Formula	Space group	System	Functional	Remark	Theoretical E_g^dir [eV]	experimental value
monoclinic S3SeSn2	Cm	atomically thin sheet, 3-layer	r²SCAN+rVV10	-	1.267	-
trigonal Be2BiI (11-20)	P3m1	10.3-Å-thick slab	r2SCAN	doubtful: the cells may differ in a second way, such as a distortion that only some of them made, so their differences needn't come from the stated change	1.740	-
WMoO6	Pm	-	HSE06@PBE	-	3.901	-
neighborite (sodium magnesium fluoride)	-	(001) slab, 8.0-Å-thick slab	HSE06@PBE	-	8.041	-
P-gold(I) bromide	-	atomically thin sheet, 5-layer	HSE06@PBE	-	2.426	-
rhombohedral zinc silicon nitride (ZnSiN2)	R3m	(11-20) slab, 7.6-Å-thick slab	HSE06@PBE	-	2.577	-
MoSeTe	P63mc	sheet, 2 layers	LDA	-	0.792	-
orthorhombic GeO4Sn (100)	Cmmm	6.5-Å-thick slab	RPBE	-	1.117	-
tetragonal zirconia (ZrO2)	P42/nmc	-	revTPSS	-	4.266	ZrO2 (tetragonal, P42/nmc): smallest direct gap = 5.87 eV (film, nanostructure, 5 nm layers in Al2O3 nanolaminate, Al2O3 absorption subtracted, optical transmission and reflection)
monoclinic Pb3Se2Te (010)	P21/m	6.6-Å-thick slab	HSE06	doubtful	1.208	-
rutile TiO2	P42/mnm	(100) surface, 9.3 Å film	PBE	-	2.399	bulk TiO2 (rutile, P42/mnm): smallest direct gap = 3.2 eV
SrCaSTe	R3m	(11-20) surface, 4.4 Å film	PBE0@PBE	-	3.895	-
rhombohedral BiIn2Sb (11-20)	R3m	7.2-Å-thick slab	HSE06	-	0.715	-
monoclinic IInTe	P21/c	-	HSE06@PBE	-	1.812	-
trigonal AlInN4Y2	P3m1	-	PBEsol	-	1.143	-
rhombohedral MgSbSe3	R-3	atomically thin sheet, 2-layer	PBE+D3(BJ)	-	1.098	-
orthorhombic Ge5Si	Imm2	-	HSE06@PBE	-	1.134	-
zinc-blende gallium nitride	F-43m	-	PBE0@PBE	-	3.869	band gap = 3.24 eV (zincblende, 300 K, direct)
1T-tin disulfide	-	atomically thin sheet, 2-layer	PBE+D3	-	1.687	bulk SnS2 (CdI2 type, P-3m1): smallest direct gap = 2.88 eV (single crystal, forbidden direct transitions, optical absorption)
CdI2-type hafnium disulfide	-	atomically thin sheet, 3-layer	HSE06	-	2.821	-
monoclinic CdCl4Zn	P2/m	-	PBE0@PBE	-	5.812	-
BN	Fmm2	sheet, 1 layer	HSE06	-	6.122	BN (hexagonal (h-BN), P63/mmc): smallest direct gap = 6.45 eV (film, doped, 300 K, photocurrent excitation spectroscopy)
rock-salt sodium chloride (001)	Fm-3m	11.2-Å-thick slab	HSE06@PBE	-	6.370	bulk NaCl (Fm-3m): band gap = 8.97 eV
SnBiSbTe4	R3m	sheet, 1 layer	r2SCAN	-	0.943	-